Simulation summary

## Cr3AlB4 (space group Pmmm)
r²SCAN results
volume per atom: 8.6 Å³/atom
observed: volume 8.83 Å³/atom (diffraction)

## Fe3NiSb4 (space group P2/m)
PBEsol results
remark: doubtful
enthalpy of formation: -0.11 eV per atom

## Mg<sub>2</sub>AsCl (space group R3m, #160)
PBE results
unit-cell edge length a: 4.384 Å
cell length c: 19.73 Å
mass density: 2.412 g cm⁻³
nearest-neighbor distance averaged over all atoms: 2.550 Å
shortest As–neighbor distance in the first coordination shell: 2.476 Å
maximum distance from As to its first-shell neighbors: 2.546 Å

## Pd<sub>12</sub>Sn<sub>3</sub>Sb (space group Pmm2, #25)
PET-OMat-S (machine-learned potential) results
frequency of the lowest Γ-point optical mode (negative values denote imaginary frequencies): 34.86 cm-1

## TiNiSi<sub>2</sub> (space group P4/mmm, #123), +0.8% strain applied along the [001] axis
PBEsol results
volume per atom: 12.5 Å³/atom

## YRu<sub>3</sub>SnSi (space group P-6m2, #187), (0001) biaxial strain, ε = +3.6%
r²SCAN results
spin polarisation of the electronic states near the Fermi level: -42.51 %
largest local spin magnetic moment μ<sub>spin</sub>: 0.503 μB

## rutile titanium dioxide (space group P4<sub>2</sub>/mnm, #136)
PBEsol results
volume per atom: 10.3 Å³/atom
observed: volume 10.41 Å³/atom (diffraction)

## HfSnO4 (space group Cmmm), -1.2% uniaxial strain along [100]
PBEsol results
E<sub>strain</sub>: 2.080 meV/atom
σ (uniaxial, tension positive): -4.221 GPa

## WO<sub>2</sub>Cl (space group P4/mmm, #123), (001) biaxial strain, ε = -0.8%
LDA results
volume per atom: 16.5 Å³/atom

## MoGeC2 (space group P3m1)
r²SCAN results
N(E) within ~0.2 eV of E<sub>F</sub>: 0.420 states/eV per atom

## rhombohedral germanium telluride
PBEsol results
remark: without LO-TO splitting
highest optical phonon frequency at Γ: 114 cm-1
observed: highest zone-centre phonon 122 cm⁻¹ (rhombohedral, A1 mode, Raman)

## orthorhombic silicon diselenide
PBE+D3(BJ) results
frequency of the lowest Γ-point optical mode (negative values denote imaginary frequencies): 55.97 cm-1
ε<sub>∞</sub> (isotropic average): 5.586

## CrTe2, sheet, +1.6% uniaxial strain along a shortest lattice vector
PBE results
N(E) within ~0.2 eV of E<sub>F</sub>: 0.587 states/eV per atom
spin polarisation of the electronic states near the Fermi level: 67.46 %
largest local spin magnetic moment μ<sub>spin</sub>: 2.699 μB

## Hf3PtS8 (space group P2/m)
GLLB-SC results
hole effective mass (harmonic mean over directions): 0.602 mₑ

## ordered PbS<sub>0.5</sub>Se<sub>0.5</sub> (space group P4/mmm, #123)
PBE results
calculated E<sub>g</sub>^dir: 0.365 eV
observed: PbS0.5Se0.5 (alloy, Fm-3m): band gap 0.33 eV (300 K)

## Ru<sub>2</sub>Ni (space group P4/nmm, #129), (100) biaxial strain, ε = +2%
r²SCAN results
cell length c: 11.01 Å
mass density: 11.11 g cm⁻³
nearest-neighbor distance averaged over all atoms: 2.577 Å
shortest Ni–neighbor distance in the first coordination shell: 2.514 Å
maximum distance from Ni to its first-shell neighbors: 2.703 Å
out-of-plane strain ε<sub>⊥</sub> for the (100) orientation: -1.141 %

## boron nitride (BN), nanosheet, biaxial strain ε<sub>∥</sub> = +0.8%
PBEsol results
nearest-neighbor distance averaged over all atoms: 1.457 Å
geometric thickness (center to center of the outermost atoms): 0.000 Å
shortest N–neighbor distance in the first coordination shell: 1.457 Å
maximum distance from N to its first-shell neighbors: 1.457 Å

## tin selenide (SnSe) (space group Cmcm, #63)
rVV10 results
frequency of the lowest Γ-point optical mode (negative values denote imaginary frequencies): -55.17 cm-1

## Mo3TaS6Se2 (space group P3m1), -1.5% biaxial strain in the (0001) plane
PBE+D3(BJ) results
out-of-plane strain ε<sub>⊥</sub> for the (0001) orientation: 0.496 %

## ordered Ba<sub>0.5</sub>Sr<sub>0.5</sub>F<sub>2</sub> (space group P4/mmm, #123), (100) biaxial strain, ε = +1%
HSE06 results
calculated E<sub>gap</sub>: 8.36 eV

## GaFe<sub>3</sub>O<sub>6</sub> (space group R3, #146), at the lattice parameters of InFe<sub>3</sub>O<sub>6</sub>
PBE results
calculated E<sub>gap</sub>: 0.57 eV

## RhAgCuIn (space group Pmmm, #47)
vdW-DF-cx results
volume per atom: 15.5 Å³/atom

## Ag<sub>3</sub>Cu<sub>2</sub>NiSn<sub>2</sub> (space group Pmm2, #25), (001) biaxial strain, ε = -2.25%
PBEsol results
N(E) within ~0.2 eV of E<sub>F</sub>: 0.335 states/eV per atom
E<sub>strain</sub>: 7.387 meV/atom
average in-plane stress (tensile positive): -3.124 GPa

## molybdenum dioxide (MoO<sub>2</sub>), nanosheet, biaxial strain ε<sub>∥</sub> = +2%
PBEsol results
E<sub>strain</sub>: 18.22 meV/atom
average in-plane stress σ<sub>2D</sub> (+ tensile, − compressive): 6.226 N/m

## TaVSe<sub>5</sub> (space group I4mm, #107)
PBEsol results
net spin moment: 0.02 Bohr magnetons per atom

## Sn<sub>2</sub>WMoS<sub>8</sub> (space group Pmm2, #25), (100) biaxial strain, ε = -1.5%
r2SCAN+rVV10 results
remark: doubtful: it includes the strain energy of another functional's geometry
E<sub>strain</sub>: -4.944 meV/atom

## Ba2TiSnO6 (space group P4/mmm), +1% biaxial strain in the (001) plane
PBE results
unit-cell edge length a: 4.160 Å
cell length c: 8.143 Å
mass density: 6.329 g cm⁻³
nearest-neighbor distance averaged over all atoms: 2.200 Å
shortest Ti–neighbor distance in the first coordination shell: 1.956 Å
maximum distance from Ti to its first-shell neighbors: 2.080 Å

## ScInAl<sub>2</sub>N<sub>4</sub> (space group P1, #1), P1 chemical order, 67% hetero-pairs
MS2 results
remark: doubtful: it includes the strain energy of another functional's geometry
energy relative to the Pm ordering: -7.496 meV/atom

## indium nitride (InN) (space group F-43m, #216)
PBEsol results
volume per atom: 15.4 Å³/atom
observed: InN (P63mc): volume 15.39 Å³/atom (diffraction)

## zinc zirconate (ZnZrO<sub>3</sub>) (space group R3c, #161)
rigid-ion Morse (force field) results
bulk modulus B: 180 GPa

## Pt<sub>3</sub>S<sub>2</sub>Se<sub>4</sub> (space group C2/m, #12), -2.4% strain applied along the [010] axis
rev-vdW-DF2 results
N(E) within ~0.2 eV of E<sub>F</sub>: 0.149 states/eV per atom
E<sub>strain</sub>: 4.537 meV/atom
σ (uniaxial, tension positive): -2.936 GPa

## bismuth antimonide (BiSb) (space group Fm-3m, #225)
PBEsol results
volume per atom: 31.0 Å³/atom